r²SCAN predicts that tetragonal NaMn2AsTe [P4mm] has a volume per atom of 26.7 Å3/atom.

PBE predicts that cubic ZrPdAuZn [F-43m] has a formation energy from the elements of -0.56 eV/atom.

r2SCAN+U predicts that tetragonal CdMn4O5 [I-4] has a net magnetization of 0.00 μ_B/atom.

r²SCAN predicts that monoclinic CaSi2CN2 [Cc] has a D_calc of 3.27 g cm⁻³ and an atomisation energy per atom of 5.60 eV/atom.

r²SCAN gives K2TlVS4 [I-42m] a D_calc of 3.47 g cm⁻³, an energy above the convex hull of competing phases of 26 meV atom⁻¹ and an atomisation energy per atom of 3.68 eV/atom.

r²SCAN gives tetragonal K2CoH7 [P42nm] a formation energy from the elements of -0.23 eV/atom.

r²SCAN gives monoclinic Ga7Te8I5 [Pm] a volume per atom of 51.8 Å3/atom.

r²SCAN gives orthorhombic AgBiSeCl2 [Cmcm] a D_calc of 6.01 g cm⁻³, an energy above the convex hull of competing phases of -4 meV atom⁻¹ and an atomisation energy per atom of 2.79 eV/atom.

PBE gives alpha-FePO4 [P3121] a volume per atom of 15.1 Å3/atom. Measurements on it find a volume of 13.94 Å³/atom (diffraction).

r²SCAN predicts that hexagonal MgB [P63/mmc] has a net magnetization of 0.00 μ_B/atom.

r²SCAN gives orthorhombic LuMnCo4 [Cmmm] a D_calc of 9.16 g cm⁻³, an energy above the convex hull of competing phases of 15 meV atom⁻¹, an atomisation energy per atom of 4.55 eV/atom and a density of states at the Fermi level of 0.76 per eV per atom.

PBE gives defect chalcopyrite CdAl2Se4 a volume per atom of 26.8 Å3/atom. In the lab, CdAl2Se4 (I-4) shows a volume of 25.20 Å³/atom (diffraction).

diffusion Monte Carlo on cohesion (with LDA's fixed nodes) predicts that I2O5 [P21/c] has an E_coh (DMC) of 2.34 eV/atom.

r2SCAN+rVV10 predicts that tetragonal ordered CdGe0.5Si0.5As2 [I-4] has a net magnetization of 0.00 μ_B/atom.

HSE06 gives rhombohedral Ba2Fe4Cr2O11 [R3] a bandgap calculated with the HSE06 hybrid functional of 3.39 eV.

PBE predicts that rhombohedral Li3AlF6 [R3] has an incompressibility of 57 GPa.

r²SCAN predicts that tetragonal NaBF4 [I-42m] has a D_calc of 2.64 g cm⁻³ and an atomisation energy per atom of 4.97 eV/atom. Experimentally, NaBF4 (Cmcm) has a density of 2.47 g/cm³ (293.15 K).

r2SCAN+U gives FeOs2O6 [C2] a net magnetization of 0.45 μ_B/atom.

r²SCAN gives cubic Na2CdH4 [Fd-3m] a D_calc of 2.89 g cm⁻³, an energy above the convex hull of competing phases of 44 meV atom⁻¹ and an atomisation energy per atom of 1.92 eV/atom.

HSE06 gives RbMgI3 [Pnma] a calculated band gap E_g of 4.25 eV.

r2SCAN+U gives triclinic Mn2VO6 [P1] (remark: the magnetic order is undecided) a net magnetization of 0.00 μ_B/atom.

r2SCAN+U predicts that orthorhombic CoMnFeO3F [Pnma] has a net magnetization of 0.29 μ_B/atom.

r²SCAN gives orthorhombic Ba2BC2N2(CN) [Imm2] a calculated direct band gap of 0.67 eV.

r²SCAN predicts that cubic PdCr2Te4 [Fd-3m] has a formation energy from the elements of -0.39 eV/atom.